DFT results

We ran r2SCAN on CaMgAg4 in F-43m and found that its atomic volume is 20.5 Å³/atom. We ran PBEsol on SnNiIn in F-43m and found that its E_form is -0.23 eV/atom. We ran HSE06 on ScYCS in R3m and found that its calculated Eg is 0.39 eV. When sodium ozonide (NaO3) in P21 ([001] axis strained uniaxially by -1%) is calculated with r2SCAN, the D(E) averaged from about 0.2 eV below to about 0.2 eV above EF is 1.145 states/eV per atom, the strain energy Es is 0.078 meV/atom and the uniaxial stress (tension positive) is -0.099 GPa. When unstrained NbAs2 (C2/m) is measured, the volume is 18.01 Å³/atom (295 K, diffraction). We ran PET-OMat-S (machine-learned potential) on NbAs2 in C2/m (+3% biaxial strain in the (100) plane) and found that its atomic volume is 19.3 Å³/atom. When CrMoN in P4/nmm (same cell size and shape as NbCrN) is calculated with HSE06, the calculated Eg is 0.00 eV. When InBi3O in Pm-3m is calculated with r2SCAN, the D(E) averaged from about 0.2 eV below to about 0.2 eV above EF is 0.688 states/eV per atom. We ran r2SCAN on InSc3O in Pm-3m and found that its D(E) averaged from about 0.2 eV below to about 0.2 eV above EF is 0.660 states/eV per atom, its modulus of rigidity (Hill average) is 66.27 GPa, its Hill-averaged Young's modulus is 164.4 GPa, its elastic stiffness constant C11 is 185.5 GPa, its elastic stiffness constant C12 is 65.62 GPa and its elastic stiffness constant C44 is 70.87 GPa. When GaScN2 in P-3m1 is calculated with r2SCAN, the atomic volume is 10.5 Å³/atom. When AuAgSrBaO4 in P-1 is calculated with HSE06, the E_form is -1.42 eV/atom. We ran r2SCAN on Au4RbKCs2Se4 in Imm2 ([100] axis strained uniaxially by -1%) and found that its atomic volume is 34.2 Å³/atom. When InSrCsBr6 in P312 is calculated with vdW-DF3-opt2 (remark: doubtful), the hole effective mass (harmonic mean over directions) is 5.418 m_e. When AgNi2Co in R-3m is calculated with r2SCAN, the D(E) averaged from about 0.2 eV below to about 0.2 eV above EF is 0.979 states/eV per atom, the average vF is 3.709 10⁵ m/s, the spin polarization near the Fermi level is -71.07 % and the largest atomic spin magnetic moment is 2.059 μ_B. When Cu4Si in I4/m ([001] axis strained uniaxially by +0.75%) is calculated with PET-MAD-S 1.6 (machine-learned potential) (remark: without LO-TO splitting), the highest optical phonon frequency at Γ is 276 cm⁻¹. We ran optPBE-vdW on ZrScN2 in P4/mmm ([110] axis strained by -1.5%, remaining dimensions unchanged) and found that its D(E) averaged from about 0.2 eV below to about 0.2 eV above EF is 0.227 states/eV per atom, its average vF is 8.544 10⁵ m/s, its strain energy Es is 4.333 meV/atom and its uniaxial stress (tension positive) is -7.716 GPa. We ran HISS on PbInFe2 in Imm2 and found that its D(E) averaged from about 0.4 eV below to about 0.4 eV above EF is 0.279 states/eV per atom, its spin polarization near the Fermi level is 4.38 % and its largest atomic spin magnetic moment is 2.998 μ_B. When Y2Br4ICl in Cm is calculated with r2SCAN+rVV10, the E_form is -2.35 eV/atom. We ran r2SCAN on NaLi5H4At2 in C222 (remark: without LO-TO splitting) and found that its highest optical phonon frequency at Γ is 878 cm⁻¹. We ran r2SCAN on CuAu3 in I4/mmm (remark: without LO-TO splitting) and found that its highest optical phonon frequency at Γ is 155 cm⁻¹. When RuRhInSn in F-43m is calculated with PBEsol, the calculated Eg is 0.00 eV. We ran r2SCAN on ZrGa2ZnN4 in I-4 (remark: without LO-TO splitting) and found that its highest optical phonon frequency at Γ is 702 cm⁻¹. When Mg2Cd3STe4 in R3m is calculated with PET-OMAD-S+D3(BJ) (machine-learned potential), the elastic stiffness constant C44 is 9.96 GPa, the VRH Poisson's ratio is 0.375, the aggregate compressional wave velocity VP is 3.450 km/s, the polycrystalline shear wave velocity is 1.544 km/s and the Debye characteristic temperature from elastic data is 165.9 K. When K2SnSe3 in P-1 (-0.5% biaxial strain in the (001) plane) is calculated with RS-DDH, the calculated smallest direct gap is 3.248 eV. We ran PET-OMat-S (machine-learned potential) on SrHSI in P63mc (remark: without LO-TO splitting) and found that its highest optical phonon frequency at Γ is 2625 cm⁻¹.